DFT results

With DFT (r2SCAN), we obtain for TbAg2In (space group Fm-3m) a first-neighbor distance r(Ag–In) of 3.01 angstrom and a first-neighbor distance r(Tb–Ag) of 3.01 angstrom.
Calculations on SnIn3Pt12 (space group P4/mmm, No. 123) with DFT (r2SCAN) yield a lightness (L*) of 85, a color coordinate a* of -3, a CIE b* of 5 and a metric chroma C*ab of 6.
With r²SCAN + spin-orbit coupling, we obtain for PbLi4GeO6 (space group C2, No. 5) a valence-band spin splitting of 20 meV and a conduction band spin-splitting energy of 0.00 meV.
Calculations on RhAsS (space group P2_13, No. 198) with DFT (r2SCAN) yield a volume of 16.3 Å³/atom.
Calculations on Ti2Hf2N3 (space group C2/m, No. 12) with DFT (r2SCAN) yield a volume-normalized absorption cross section of a small nanosphere in water (400–700 nm) of 15 μm²/μm³ and a volume-normalized absorption cross section of a small nanosphere in water (700–1350 nm) of 6.4 μm²/μm³.
Calculations on PtRh6Ni2La3 (space group R-3m, No. 166) with DFT (r2SCAN) yield a computed electronic band gap of 0.00 eV.
Calculations on LaGe2 (space group Cmmm, No. 65) with DFT (r2SCAN) yield a width of the hyperbolic region of 0.00 eV and an average imaginary part of the interband relative permittivity (800–2500 nm) of 29.
As measured, V2CaO6 (C2/m) has a bulk modulus of 49.1 GPa (powder, high-pressure synchrotron X-ray diffraction). With DFT (r2SCAN), we obtain for V2CaO6 (space group C2/m, No. 12) a bulk modulus K of 62 GPa.
With r²SCAN+rVV10, we obtain for TiCe3Sb5 (space group P6_3/mcm, No. 193) a Fermi-level density of states of 0.57 per eV per atom.
With DFT (r2SCAN), we obtain for IrPuH3 (space group P-1, No. 2) a net magnetic moment μ of 1.00 Bohr magnetons per atom.
With DFT (r2SCAN), we obtain for MgCa2Sr (space group P4mm, No. 99) a reflectivity at 450 nm of 52 %, a reflectivity at 550 nm of 62 %, a reflectivity at 633 nm of 70 % and a reflectivity at 650 nm of 71 %.
With DFT (r2SCAN), we obtain for SnFe4P12 (space group Im-3, No. 204) a volume of 14.1 Å³/atom.
With DFT (r2SCAN), we obtain for Fe2SbSe3 (space group Pm, No. 6) a mean Fe Bader volume of 11.5 Å³, a mean Sb Bader volume of 25.2 Å³ and a mean Se Bader volume of 24.5 Å³.
With DFT (r2SCAN), we obtain for RbGdW2O8 (space group C2/c) a stiffness coefficient c11 of 136 GPa, a stiffness coefficient c12 of 63.3 GPa, a stiffness coefficient c13 of 68.4 GPa, a stiffness coefficient c22 of 175 GPa, a stiffness coefficient c23 of 88.6 GPa and a stiffness coefficient c33 of 167 GPa.
With DFT (r2SCAN), we obtain for Eu2RhPdGa4 (space group Amm2) a first-neighbor distance r(Rh–Ga) of 2.56 angstrom, a first-neighbor distance r(Pd–Ga) of 2.58 angstrom, a first-neighbor distance r(Eu–Rh) of 2.90 angstrom and a first-neighbor distance r(Eu–Pd) of 2.94 angstrom.
With r²SCAN+U+rVV10, we obtain for K3Mn2I2Cl5 (space group I4/mmm) a per-atom electron population of the occupied Cl(3p) states of 5.7 and a barycentre of the filled part of the Cl 3p band referenced to the valence band edge Ev of -2.50 eV.